## Sr₃Ca₃Pt₃Ag₂Au (space group C2, no. 5)
DFT (PBEsol) results
volume: 25.4 Å³ per atom

## VMo (space group Cmmm)
DFT (PBEsol) results
λ_ep: 0.339
electron mean free path λ (300 K): 10.21 nm

## Al5P3Sb2 (space group I-4m2)
PET-OMAD-S (machine-learned potential) results
Voigt–Reuss–Hill shear modulus: 33.12 GPa
VRH Young's modulus: 85.59 GPa
elastic stiffness coefficient c11: 114.7 GPa
elastic stiffness coefficient c12: 34.90 GPa
elastic stiffness coefficient c13: 55.14 GPa
elastic stiffness coefficient c33: 97.89 GPa

## CaLaPdCu (space group F4̄3m, no. 216)
MACE-MPA-0 (machine-learned potential) results
Voigt–Reuss–Hill shear modulus: 18.75 GPa
VRH Young's modulus: 50.13 GPa
elastic stiffness coefficient c11: 85.75 GPa
elastic stiffness coefficient c12: 33.85 GPa
elastic stiffness coefficient c44: 15.05 GPa
Poisson's ratio (Hill): 0.337

## Ba2PBr (space group R-3m), on the lattice of Ba2PCl
hybrid DFT (HSE06) results
calculated E_g: 1.71 eV

## TaRu₅Al₄ (space group P4/mmm, no. 123)
TPSS results
near-Fermi-level density of states (DOS, window half-width ≈ 0.2 eV): 0.592 states/eV per atom

## CoPdCu (space group Imm2, no. 44)
EAM (force field) results
remark: without LO-TO splitting
highest-frequency Γ mode without LO–TO splitting: 234 cm^-1

## CaGeF6 (space group R-3m)
vdW-DF2 results
remark: without LO-TO splitting
highest-frequency Γ mode without LO–TO splitting: 588 cm^-1

## NbP₂ (space group C2/m, no. 12)
hybrid DFT (HSE06) results
formation energy from the elements: -0.83 eV atom⁻¹

## ZrMoS₄ (space group Cm, no. 8)
vdW-DF3-opt1 results
volume: 19.2 Å³ per atom

## SrPdBr₆ (space group R3̄, no. 148)
GLLB-SC results
m_e*: 2.14 m₀

## MoRu₃Co₂ (space group P6̄m2, no. 187)
r2SCAN+rVV10 results
total magnetic moment per atom: 0.61 μ_B/atom

## PtGe₂ (space group Pnnm, no. 58)
DFT (r2SCAN) results
lowest zone-center optical phonon frequency (negative if imaginary): 80.62 cm^-1

## Ag₃SO₄F (space group P4̄3m, no. 215)
BLYP results
calculated E_g: 0.85 eV

## Al4NAs2P (space group R3m)
hybrid DFT (HSE06) results
lowest zone-center optical phonon frequency (negative if imaginary): 65.99 cm^-1

## La₂PtAg (space group P4/mmm, no. 123)
PET-OMat-S (machine-learned potential) results
Voigt–Reuss–Hill shear modulus: 10.13 GPa
VRH Young's modulus: 28.76 GPa
elastic stiffness coefficient c11: 82.62 GPa
elastic stiffness coefficient c12: 52.22 GPa
elastic stiffness coefficient c13: 48.14 GPa
elastic stiffness coefficient c33: 72.84 GPa

## IrAlS (space group Pmn2₁, no. 31)
SOGGA results
polycrystalline transverse sound velocity: 3.038 km/s
Θ_D (elastic): 402.0 K

## Ca₄AuCu (space group I422, no. 97), ε_biax = -2% in the (001) plane
DFT (PBEsol) results
remark: without LO-TO splitting
highest-frequency Γ mode without LO–TO splitting: 205 cm^-1

## LaAuSi (space group I4̄m2, no. 119)
DFT (PBEsol) results
electrical resistivity at 300 K: 82.8 μΩ·cm

## MgAgCu₂ (space group I4/mmm, no. 139)
hybrid DFT (HSE06) results
formation energy from the elements: -0.07 eV atom⁻¹

## GeI₂ (space group P3m1, no. 156)
rVV10 results
volume: 36.5 Å³ per atom
measured: GeI2 (P-6m2): volume 32.94 Å³/atom (diffraction)

## BaTa₂O₆ (space group P3̄1m, no. 162), ε_biax = -3% in the (112̄0) plane
DFT (r2SCAN) results
relative change in the (112̄0) interplanar spacing: 2.562 %

## CdCN2 (space group R-3m)
DFT (r2SCAN) results
mean phonon thermal conductivity κ_ph at a temperature of 300 K: 7.759 W/m-K
κ_L (⊥ c, 300 K): 6.593 W/m-K
lattice thermal conductivity κ_L along c at 300 K: 10.09 W/m-K
direction-averaged lattice contribution to the thermal conductivity at 300 K with every element isotopically pure: 7.832 W/m-K

## ceria (CeO₂) (space group Fm3̄m, no. 225)
DFT (PBEsol) results
calculated E_g: 1.96 eV
measured: band gap 3.2 eV (fluorite, single crystal, UV-visible absorption)

## TiNi₂Sn (space group Fm3̄m, no. 225)
hybrid DFT (HSE06) results
remark: without LO-TO splitting
highest-frequency Γ mode without LO–TO splitting: 225 cm^-1

## B₂PSb (space group R3m, no. 160)
DFT (r2SCAN) results
lowest zone-center optical phonon frequency (negative if imaginary): 86.87 cm^-1

## CdHg₂Zn₂Te₅ (space group Imm2, no. 44)
DFT (r2SCAN) results
formation energy from the elements: -0.40 eV atom⁻¹

## BaCaAu₂P₂ (space group P3̄m1, no. 164)
DFT (PBEsol) results
lowest zone-center optical phonon frequency (negative if imaginary): 59.11 cm^-1

## CuAu-ordered Ga₀.₅Al₀.₅N, under 12 GPa
TASK results
calculated E_g: 4.53 eV

## CuAlBr₄ (space group I4̄, no. 82)
DFT (r2SCAN) results
formation energy from the elements: -1.11 eV atom⁻¹

## HfSn₂SiO₈ (space group Cmm2, no. 35)
MS0 results
reciprocal of the direction-averaged inverse hole effective mass: 1.700 m₀

## Cd₂Hg₂ZnS₅ (space group I4̄m2, no. 119), ε_biax = -1% in the (001) plane
Stillinger-Weber (force field) results
volume: 23.6 Å³ per atom